[r2SCAN] In2Ir (Fddd, #70), +1.5% (001) biaxial strain: volume = 20.3 Å³/atom
[rigid-ion Morse (force field)] BaSiO3 (barium metasilicate) (R-3m, #166), (0001) in-plane biaxial strain of +1.5%, no out-of-plane cell relaxation: energy relative to the unstrained cell = 5.507 meV/atom, mean in-plane stress, positive in tension = 4.586 GPa
[HSE06] SnIn2PbO6 (R-3, #148), at a pressure of 3 GPa (remark: doubtful): hole mass (harmonic mean over directions) = 1.425 m_e
[B1WC] AgGaTe2 (silver gallium ditelluride) (P-4m2, #115): onset of strong absorption (10 per μm) = 1.630 eV, reflectance at 589 nm = 28.59 %, refractive index at 589 nm = 3.137, extinction coefficient at 589 nm = 0.677, refractive index at 193 nm = 1.756, extinction coefficient at 193 nm = 2.264 [observed: AgGaTe2 (I-42d): refractive index 3 (infrared refractive index)]
[r2SCAN] Fe3MnN4 (Fmm2, #42): density of states within about 0.4 eV of the Fermi level = 0.716 states/eV per atom
[HSE06] AuPd3Hf4 (Pm, #6): theoretical band gap = 0.00 eV
[MS2] Al5CuIrMo (P3m1, #156): density of states within about 0.2 eV of the Fermi level = 0.561 states/eV per atom
[r²SCAN+SOC] Pt8Rh (I4/mmm, #139): density of states within about 0.2 eV of the Fermi level = 1.654 states/eV per atom